First-principles data

vdW-DF3-opt2 predicts that AgPt4(1 0 0) surface (I4/m) (film thickness 9.4 Å) has a calculated band gap of 0.00 eV. HSEsol predicts that Au3Zn(11-20) surface (P-6m2) (film thickness 5.8 Å) has a calculated band gap of 0.00 eV. N12 predicts that IrLaMgSi2 (I-4m2) has a calculated band gap of 0.00 eV. DFT-HSE06 predicts that the (110) surface of Fr2Pd3Te4 (Fmmm) (6.0 Å film) has a calculated band gap of 0.42 eV. DFT-HSE06 gives Gd2S3-type O3Sc2(1 0 0) surface (Pnma) (film thickness 8.4 Å) a calculated band gap of 4.41 eV. Experimentally, bulk O3Sc2 (Ia-3) has a band gap of 6.3 eV. rev-vdW-DF2 gives As3P5Te6 (Pm) a calculated band gap of 0.00 eV. DFT-HSE06 predicts that the (10-10) surface of Hf6Sn2Ge (P-62m) (19.6 Å film) has a calculated band gap of 0.00 eV. DFT-HSE06 gives Ag5Au6Ge(0 1 0) surface (C2/m) (film thickness 13.0 Å) a calculated band gap of 0.00 eV. HSE12s predicts that CuSbSe3Sn(0 1 0) surface (P21/m) (film thickness 6.0 Å) has a calculated band gap of 1.20 eV. HISS predicts that the (010) surface of Pb2CdS2Se (P1) (4.2 Å film) has a calculated band gap of 2.56 eV. vdW-DF-cx predicts that Hf2In3Ti4(1 0 0) surface (C2/m) (film thickness 13.8 Å) has a calculated band gap of 0.00 eV. HSE03 predicts that La2LiMgRh2Si4 (C222) has a calculated band gap of 0.00 eV. HISS predicts that SiTi5(1 0 0) surface (Cmmm) (film thickness 7.8 Å) has a calculated band gap of 0.00 eV. PBEsol+DMFT gives Fe8Pd3V (Pmmm) a calculated band gap of 0.00 eV. DFT (LDA) gives As2Ba4S (Fd-3m) a calculated band gap of 0.73 eV. TASK predicts that Pb2S3Sn (Imm2) has a calculated band gap of 0.93 eV. DFT-r2SCAN predicts that Fe3Nb2Zn3Zr4 (C2/m) has a calculated band gap of 0.00 eV. r2SCAN+SOC predicts that Hf4ScZn5(1 1 0) surface (P4/mmm) (film thickness 6.9 Å) has a calculated band gap of 0.00 eV. DFT-r2SCAN gives BaBr3CaCl4Cs4I (Amm2) a calculated band gap of 4.77 eV. DFT-PBEsol gives Cl4F2KRe (I4/mmm) a calculated band gap of 0.00 eV. HSE06@PBE predicts that LaOS(1 1 0) surface (Cmce) (film thickness 8.0 Å) has a calculated band gap of 3.02 eV. Experiment gives LaOS (Cmce) an optical gap of 2.56 eV (the onset of absorption within the sulphur pairs, at an unstated temperature, by diffuse reflectance, on a powder). HSE12s predicts that the (001) surface of VSi2O6 (C2/c) (5.0 Å film) has a calculated band gap of 3.69 eV. DFT-PBEsol predicts that Ag2BaBi2(1 0 0) surface (P4/nmm) (film thickness 9.9 Å) has a calculated band gap of 0.00 eV. HSE12 predicts that AlSc4Zn3(11-20) surface (R-3m) (film thickness 7.0 Å) has a calculated band gap of 0.00 eV.